{"compound": "Ag2TaNbO6", "space_group": "C2", "method": "PBEsol", "formation energy [eV per atom]": -2.0}
{"compound": "NbVC", "space_group": "P3m1", "system": "+3% biaxial strain in the (11-20) plane", "method": "vdW-DF-cx", "computed band gap [eV]": 0.0}
{"compound": "face-centered cubic Ru", "method": "PBEsol", "bulk modulus [GPa]": 344, "observed": "Ru (P63/mmc): bulk modulus = 320.8 GPa (300 K)"}
{"compound": "Ti2MnOs", "space_group": "Fm-3m", "system": "at p = 3 GPa", "method": "revPBE", "magnetic moment [μB per atom]": 0.1}
{"compound": "GeSi11", "space_group": "Cm", "method": "PBE", "volume [Å³ per atom]": 21}
{"compound": "CdHgSTe", "space_group": "P3m1", "system": "+1.2% uniaxial strain along [0001]", "method": "AM05", "energy relative to the unstrained cell [meV/atom]": 0.718, "uniaxial stress, positive in tension [GPa]": 0.773}
{"compound": "Cd2SnGeAs4", "space_group": "I-4", "method": "WC", "formation energy [eV per atom]": -0.1}
{"compound": "Ca2ScTaO6", "space_group": "Pmm2", "method": "PBE", "volume [Å³ per atom]": 14}
{"compound": "In3Al3P4As2", "space_group": "Cm", "method": "PET-OMAD-S (machine-learned potential)", "shear modulus (Hill average) [GPa]": 32.72, "Young's modulus (Hill average) [GPa]": 84.56}
{"compound": "In10GaGe", "space_group": "C2", "method": "r2SCAN", "remark": "doubtful: it includes the strain energy of another functional's geometry", "formation energy [eV per atom]": 0.1}
{"compound": "TaVO5", "space_group": "Pm", "method": "PBEsol", "computed band gap [eV]": 0.6}
{"compound": "K2V2OF10", "space_group": "P2/c", "method": "PBE+U", "largest spin moment on one atom [μB]": 0.000}
{"compound": "MnFeCo2", "space_group": "P4mm", "system": "-1% uniaxial strain along [100]", "method": "WC", "remark": "doubtful", "density of states within about 0.2 eV of the Fermi level [states/eV per atom]": 1.380, "mean Fermi velocity [10⁵ m/s]": 2.666, "spin polarisation near the Fermi level [%]": -18.65, "largest spin moment on one atom [μB]": 1.829, "energy relative to the unstrained cell [meV/atom]": 1.425, "uniaxial stress, positive in tension [GPa]": -3.963}
{"compound": "FeB", "space_group": "Pnma", "system": "-4.5% strain applied along the [100] axis", "method": "WC", "density of states within about 0.2 eV of the Fermi level [states/eV per atom]": 0.724, "spin polarisation near the Fermi level [%]": -77.22, "largest spin moment on one atom [μB]": 1.150, "observed": "unstrained FeB (Pnma): ordered moment = 1.1 μB (for Fe, 4 K, magnetisation)"}
{"compound": "VW3", "space_group": "Cmmm", "system": "-0.5% biaxial strain in the (001) plane", "method": "PBEsol", "longest distance from W to its first shell of neighbours [Å]": 3.152, "strain normal to the (001) plane [%]": 0.461}
{"compound": "PtCuAsS2", "space_group": "Cmc2_1", "system": "-1.2% strain applied along the [010] axis", "method": "r2SCAN", "remark": "doubtful", "density of states within about 0.2 eV of the Fermi level [states/eV per atom]": 0.064}